crystal; space group; method; V/N [Å3/atom]; lab value
tetragonal SrZnPH; P4/nmm, No. 129; DFT (r2SCAN); 18; -
Fr2CuNbS4; Fddd; r2SCAN+rVV10; 31; -
IrCuGa3; C2/m; DFT (r2SCAN); 15; -
monoclinic Na5PaO5; C2/m, No. 12; DFT (r2SCAN); 15; -
monoclinic C4H14Cl4N2Sn; P2_1/c, No. 14; r2SCAN+rVV10; 11; volume 11.67 Å³/atom (202 K, diffraction)
apatite-type Ca5(PO4)3Br; -; DFT (r2SCAN); 13; -
CoN2Se2; C2/m; r2SCAN+rVV10; 19; -
tetragonal Ti5AgAl4; P4/mmm, No. 123; DFT (r2SCAN); 16; -
orthorhombic La3Au2Si3; Cmcm, No. 63; DFT (r2SCAN); 24; -
monoclinic K2NiRh2O6; C2/m, No. 12; r2SCAN+U; 13; -
tetragonal Li2CaLaF8; I-4, No. 82; DFT (r2SCAN); 13; -
cubic Cu2AgIn; Fm-3m, No. 225; DFT (r2SCAN); 15; -
RbCuHgCl4; P21/m; r2SCAN+rVV10; 25; -
monoclinic C8H5NO8U; C2/c, No. 15; r2SCAN+rVV10; 11; volume 11.72 Å³/atom (298 K, diffraction)
triclinic MgNiZn3; P1, No. 1; DFT (r2SCAN); 14; -
KGaGeO4; P31c; DFT (r2SCAN); 16; -
cubic MgIrCuIn; F-43m, No. 216; DFT (r2SCAN); 16; -
Ca8NiZn2; C2/m; DFT (r2SCAN); 34; -
hexagonal Pr5CuBi3; P6_3/mcm, No. 193; r2SCAN+rVV10; 30; -
hexagonal Ti3Pt2Ga3; P-62m, No. 189; DFT (r2SCAN); 16; -
monoclinic Pb2(OH)2BrCl; Cm, No. 8; DFT (r2SCAN); 19; -
Na2RaSn; Pmmn; DFT (r2SCAN); 38; -
monoclinic Hg2Cl5; C2/c, No. 15; r2SCAN+rVV10; 28; -
cubic Ti3NiGa2N; Fd-3m, No. 227; DFT (r2SCAN); 13; -
NaPb2ICl4; C2/m; r2SCAN+rVV10; 28; -
Zr5Ga2Bi; I4/mcm; DFT (r2SCAN); 21; -
MnPd2Pt5; I4/mmm; DFT (r2SCAN); 15; -
Ag3SbTe3; R3c; r2SCAN+rVV10; 28; -
tetragonal FrFe2F6; I4_1/amd, No. 141; r2SCAN+U; 16; -
orthorhombic BaErAgTe3; Cmcm, No. 63; r2SCAN+rVV10; 32; -
orthorhombic ZnCoPu2O8; Cmmm, No. 65; r2SCAN+U; 12; -
AsP3; Cm; r2SCAN+rVV10; 23; -